* C15 ScAl2 (Fd-3m, no. 227): PET-OMat-S (machine-learned potential) (remark: without LO-TO splitting) highest-frequency Γ mode without LO–TO splitting 461 1/cm
* hcp Co (P63/mmc, no. 194), +3.6% isotropic strain within the (0001) plane: EAM (force field) (remark: without LO-TO splitting) highest-frequency Γ mode without LO–TO splitting 365 1/cm
* CdS (F-43m, no. 216), at the lattice parameters of CdSe: RPBE (remark: without LO-TO splitting) highest-frequency Γ mode without LO–TO splitting 155 1/cm [experiment: unstrained CdS (P63mc): zone-centre TO phonon 240 cm⁻¹]
* CuPt-ordered InGaAs2 (R3m), +4.5% biaxial strain in the (0001) plane, other dimensions held: PBEsol (remark: without LO-TO splitting) highest-frequency Γ mode without LO–TO splitting 229 1/cm
* NiAuAg2In2 (P3m1): SevenNet-0 (machine-learned potential) (remark: without LO-TO splitting) highest-frequency Γ mode without LO–TO splitting 143 1/cm
* InGe (Pm-3m, no. 221): PBEsol (remark: without LO-TO splitting) highest-frequency Γ mode without LO–TO splitting 103 1/cm
* BiSbSe3, 2D sheet, biaxially strained in plane by -2%: LDA (remark: without LO-TO splitting) highest-frequency Γ mode without LO–TO splitting 217 1/cm
* Ni4PdCuSn2 (R-3m, no. 166): MACE-MPA-0 (machine-learned potential) (remark: without LO-TO splitting) highest-frequency Γ mode without LO–TO splitting 202 1/cm
* WSeTe, 2D sheet, biaxially strained in plane by -0.5%: PET-OMat-S (machine-learned potential) (remark: without LO-TO splitting) highest-frequency Γ mode without LO–TO splitting 277 1/cm
* HfV (P-6m2, no. 187): MACE-MPA-0 (machine-learned potential) (remark: without LO-TO splitting) highest-frequency Γ mode without LO–TO splitting 96 1/cm
* CuScO2 (P63/mmc, no. 194), at the lattice parameters of CuGaO2: PBEsol (remark: without LO-TO splitting) highest-frequency Γ mode without LO–TO splitting 819 1/cm
* α-BeO, +1.2% isotropic strain within the (0001) plane: PBE (remark: without LO-TO splitting) highest-frequency Γ mode without LO–TO splitting 846 1/cm [experiment: unstrained BeO (bromellite, P63mc): highest zone-centre phonon 1097 cm⁻¹ (Raman)]
* zinc-blende GaN, under 1.5 GPa pressure: PET-OMat-S (machine-learned potential) (remark: without LO-TO splitting) highest-frequency Γ mode without LO–TO splitting 520 1/cm [experiment: GaN (F-43m) at ambient pressure: highest zone-centre phonon 552 cm⁻¹]
* L12 TaRh3 (Pm-3m): PBE (remark: without LO-TO splitting) highest-frequency Γ mode without LO–TO splitting 219 1/cm
* Ca3SiS (P3m1, no. 156): PBEsol (remark: without LO-TO splitting) highest-frequency Γ mode without LO–TO splitting 330 1/cm
* Ga2AlAs3 (Imm2, no. 44), (001) in-plane biaxial strain of +2%, no out-of-plane cell relaxation: PBEsol (remark: without LO-TO splitting) highest-frequency Γ mode without LO–TO splitting 338 1/cm
* AgHgI2 (P3m1): PBEsol (remark: without LO-TO splitting) highest-frequency Γ mode without LO–TO splitting 120 1/cm
* CuZr2 (I4/mmm): LDA (remark: without LO-TO splitting) highest-frequency Γ mode without LO–TO splitting 220 1/cm
* CdI2-type MgI2, +2.4% isotropic strain within the (0001) plane: CHGNet 0.3.0+D3(BJ) (machine-learned potential) (remark: without LO-TO splitting) highest-frequency Γ mode without LO–TO splitting 84 1/cm
* cubic AlP: RPBE (remark: without LO-TO splitting) highest-frequency Γ mode without LO–TO splitting 421 1/cm [experiment: zone-centre TO phonon 54.6 meV (300 K)]
* KPt2S3 (R-3m, no. 166): PBEsol (remark: without LO-TO splitting) highest-frequency Γ mode without LO–TO splitting 356 1/cm
* PtAgCu2 (R3m): SevenNet-l3i5 (machine-learned potential) (remark: without LO-TO splitting) highest-frequency Γ mode without LO–TO splitting 239 1/cm
* BaTe3 (P-421m), +1.2% uniaxial strain along [100]: PBEsol (remark: without LO-TO splitting) highest-frequency Γ mode without LO–TO splitting 145 1/cm
* Sr2HfSnO6 (I4/m, no. 87), uniaxially strained by -1% along [110]: SevenNet-0+D3(BJ) (machine-learned potential) (remark: without LO-TO splitting) highest-frequency Γ mode without LO–TO splitting 775 1/cm
* Na2PdI6 (Fm-3m, no. 225): r2SCAN (remark: without LO-TO splitting) highest-frequency Γ mode without LO–TO splitting 206 1/cm
* cubic BaTiO3, uniaxially strained by -0.5% along [110]: rigid-ion Morse (force field) (remark: without LO-TO splitting) highest-frequency Γ mode without LO–TO splitting 649 1/cm [experiment: unstrained BaTiO3 (tetragonal perovskite, P4mm): highest zone-centre phonon 520 cm⁻¹ (powder, 300 K, Raman spectroscopy)]
* BN, 2D sheet, +2.4% uniaxial strain along the shortest lattice vector: LDA (remark: without LO-TO splitting) highest-frequency Γ mode without LO–TO splitting 1360 1/cm
* 1T-TaS2 (P-3m1, no. 164), uniaxially strained by +1% along [1-100]: r2SCAN+rVV10 (remark: without LO-TO splitting) highest-frequency Γ mode without LO–TO splitting 379 1/cm [experiment: unstrained TaS2 (2H, P63/mmc): highest zone-centre phonon 400 cm⁻¹ (Raman spectroscopy)]
* Ge3As4 (P63/m, no. 176): r2SCAN (remark: without LO-TO splitting) highest-frequency Γ mode without LO–TO splitting 279 1/cm
* YInN2 (P3m1, no. 156): MACE-MPA-0 (machine-learned potential) (remark: without LO-TO splitting) highest-frequency Γ mode without LO–TO splitting 506 1/cm
* GePtF6 (R-3m, no. 166): PBEsol (remark: without LO-TO splitting) highest-frequency Γ mode without LO–TO splitting 580 1/cm
* MoTaTe4 (P-6m2, no. 187): rVV10 (remark: without LO-TO splitting) highest-frequency Γ mode without LO–TO splitting 260 1/cm